First-principles data

## Li2CdSnTe2Se2 in Fmm2
MACE-MPA-0 (machine-learned potential) results
volume: 30.2 Å3/atom

## Al₂InGaAsSb₃ in Amm2
AM05 results
volume: 29.0 Å3/atom

## CdIn₂SnO₆ in R3, -1.5% uniaxial strain along [1-100]
PBEsol results
volume: 12.8 Å3/atom

## MgCdSSe in P3m1, at 6 GPa
AM05 results
volume: 23.6 Å3/atom

## AuAlSe₂ in Pccm
vdW-DF3-opt1 results
volume: 24.9 Å3/atom

## GaMoO₄F in P4/nmm, at 8 GPa
HSE06 results
volume: 12.3 Å3/atom

## Ga5N2As3 in I-4m2
PET-OMat-S (machine-learned potential) results
volume: 18.2 Å3/atom

## TiNbGe in P4/nmm
PET-OMAD-S (machine-learned potential) results
volume: 16.0 Å3/atom

## Ti₂PtCuIn₂ in P6̄m2
rSCAN results
volume: 17.0 Å3/atom

## B₂NP in P4̄m2
PET-OMat-S (machine-learned potential) results
volume: 8.8 Å3/atom

## Pb3Sn3S2Se4 in P-3m1, +2.25% uniaxial strain along [1-100]
r2SCAN results
volume: 27.7 Å3/atom

## Rh₃Pd₂PtO₆ in C2/m
r2SCAN results
volume: 12.0 Å3/atom

## CsIrS₂ in P3̄m1
HSE06 results
volume: 22.5 Å3/atom

## KLiCu2Br4 in I222, +0.5% uniaxial strain along [010]
HISS results
volume: 28.7 Å3/atom

## Nb₂Co₃Pd in C2
PBEsol results
volume: 13.3 Å3/atom

## RbK₂Br₃ in P3̄m1
PBEsol results
volume: 36.8 Å3/atom

## MgRuO4 in Pnc2, +1.6% biaxial strain in the (001) plane
LDA results
volume: 10.3 Å3/atom

## GePb₃C₃Sn in Amm2
PET-OMat-S (machine-learned potential) results
volume: 21.7 Å3/atom

## HfAg₃S₄ in P4̄3m
PET-OMat-S (machine-learned potential) results
volume: 28.9 Å3/atom

## strontium dioxide in Pna2₁
r2SCAN results
volume: 14.7 Å3/atom
experiment: SrO2 (I4/mmm): volume 13.76 Å³/atom (diffraction)

## Mg₂SnPbS₂Se₂ in Cm, +1% uniaxial strain along [001]
r2SCAN results
volume: 23.3 Å3/atom

## elemental nitrogen in P6₃/mmc
rev-vdW-DF2 results
remark: doubtful: two programs disagree under rev-vdW-DF2
volume: 22.6 Å3/atom

## Mg₂Cd₂HgSeTe₄ in Cm, -1% biaxial strain in the (010) plane
PET-MAD-S 1.6+D3(BJ) (machine-learned potential) results
volume: 32.3 Å3/atom

## Be₂Ge₂PBi₂As in P1
HSE06 results
volume: 22.7 Å3/atom

## Sr₂RuTlO₆ in Fm3̄m
PBEsol results
remark: not the ground state
volume: 13.7 Å3/atom

## TaWCN in Pmm2
PET-OMat-S (machine-learned potential) results
volume: 10.8 Å3/atom

## TaNb₃AsBi₃ in Pmm2, +1.2% uniaxial strain along [010]
MACE-MPA-0 (machine-learned potential) results
volume: 21.7 Å3/atom

## BaAsF in Cmcm
PET-MAD-S 1.6 (machine-learned potential) results
volume: 23.9 Å3/atom

## YMnIrGe₂ in F222
PBEsol results
volume: 16.8 Å3/atom

## ReAlPb in I4mm
PBEsol results
volume: 17.4 Å3/atom

## Cu₂CdHfSe₂Te₂ in Fmm2, +0.5% biaxial strain in the (001) plane
LDA results
volume: 25.4 Å3/atom

## Hf₂TiSiO₈ in I4̄m2
r2SCAN results
volume: 11.4 Å3/atom